HSE06 hybrid DFT run on Sc3BO6 (space group Pnma) finished: calculated least direct gap = 6.30 eV
HSE06 without dispersion (on r2SCAN+rVV10's structures) run on β-tin monosulfide (space group Cmcm), scheme: MBD-FI, parts: layers finished: exfoliation energy in HSE06 without a dispersion term = 8.5 meV/Å²
r2SCAN meta-GGA run on NdMn3V4O12 (space group Im-3) finished: energy of formation = -2.6 eV/atom
r2SCAN meta-GGA run on Fe15Pt40In (space group P1) finished: net moment = 1.1 μB/atom
r2SCAN+rVV10 run on Ca2Mg (space group Pnma), treated as non-magnetic finished: energy of formation = 0.0 eV/atom
HSE06 hybrid DFT run on RbLuZnSe3 (space group Cmcm) finished: calculated band gap = 3.1 eV
r2SCAN meta-GGA run on YBi15O24 (space group Pm) finished: hole mass in the heaviest direction = 5.62 mₑ
r2SCAN meta-GGA run on Hf3FeSi3 (space group C2/m) finished: largest atomic moment = 1.46 μB, magnetisation = 0.00 T, size of the spin polarisation at Fermi level = 0.00 %, lead of parallel spins over the best other order = -35 meV per magnetic atom
r2SCAN+rVV10 run on ZnAlSbS (space group R3m) finished: bulk modulus = 60 GPa
r2SCANh run on Rb16Li8GaAl7H48 (space group C2/m) finished: volume = 14 Å³/atom
DFT-LDA run on Bi8HgGe7Se20 (space group P3m1) finished: volume = 24 Å³/atom
r2SCAN+rVV10 run on GeMo31S64 (space group P-6m2) finished: volume = 18 Å³/atom
HSEsol run on CsLaZnTe3 (space group Cmcm) finished: energy of formation = -1.3 eV/atom
RPBE run on Pd5Au7 (space group C2/m), (40-1) surface finished: work function = 5.0 eV
PET-MAD run on Hf3Co8Ga (space group R3m), (0001) slab finished: adsorption energy of whole H2O by a learned potential, which relaxed the structures = -0.37 eV
r2SCAN+rVV10 run on Sr5Bi3N (space group I4/mcm) finished: energy of formation = -1.0 eV/atom
revTPSS run on rock-salt HfN (space group Fm-3m) finished: density = 13.83 g/cm³, states at Fermi level = 0.30 per eV per atom; vs observed: density 13.8 g/cm³ (cubic, 298 K)
r2SCAN+rVV10 run on SbTe2F6 (space group P-1) finished: net moment = 0.0 μB/atom
r2SCAN meta-GGA run on Ta3Nb (space group P4/mmm) (remark: 57% if the elements aren't told apart) finished: share of the equilibrium shape on its main form of face = 37 %
HSE06+D3 run on RbSmGeSe4 (space group P2_12_12_1) finished: energy of formation = -1.3 eV/atom
r2SCAN meta-GGA run on RbCu4S3 (space group P4/mmm), (103) surface (remark: perhaps lowered by a distortion) finished: surface energy = 0.3 J/m2
r2SCAN+rVV10 run on chalcopyrite silver indium selenide, treated as non-magnetic finished: volume = 28 Å³/atom; vs observed: AgInSe2 (I-42d): volume 27.00 Å³/atom (diffraction)
r2SCAN meta-GGA run on Dy2HfO5 (space group C2/c) finished: density = 8.97 g/cm³, energy above competing phases = 78 meV/atom
r2SCAN meta-GGA run on TaVMo2B4 (space group Cm) finished: bulk modulus = 306 GPa
a calculation of effective masses (r2SCAN on HSE06's structure, without spin-orbit coupling) run on Pt3P2S8 (space group P-3m1) finished: density-of-states mass of the electrons = 1.74 mₑ, density-of-states mass of the holes = 6.15 mₑ, mean hole mass = 1.54 mₑ, electrons' least distance to the next band, among the states near their edge = 0.29 eV, electron mass in the lightest direction = 1.07 mₑ, electron mass in the heaviest direction = 1.14 mₑ
r2SCAN meta-GGA run on SrAl5 (space group P6/mmm) finished: energy of formation = -0.2 eV/atom
r2SCAN meta-GGA run on MgFeSn4 (space group I4/mcm) finished: density = 6.94 g/cm³, energy above competing phases = 141 meV/atom, cohesive energy = 3.16 eV/atom, states at Fermi level = 0.26 per eV per atom
r2SCAN+rVV10 run on NaTi5Te10 (space group P-1) finished: density = 5.49 g/cm³, energy above competing phases = 15 meV/atom, cohesive energy = 4.03 eV/atom, states at Fermi level = 0.53 per eV per atom
r2SCAN+rVV10 run on Bi3AsTe2 (space group C2/c), (100) slab finished: ionization energy = 4.3 eV
r2SCAN meta-GGA run on CuMg2InSe4 (space group I-42m), (102) slab finished: adsorption energy of whole H2 in r2SCAN = -0.12 eV
r2SCAN+rVV10 run on SrSiTeO6 (space group P312), (10-11) slab (remark: may be polar) finished: surface energy = 1.2 J/m2
r2SCAN+U run on Nd8BiCr7O24 (space group P-1) (remark: 4f moments left out) finished: largest atomic moment = 2.43 μB, magnetisation = 0.07 T, lead of parallel spins over the best other order = -27 meV per magnetic atom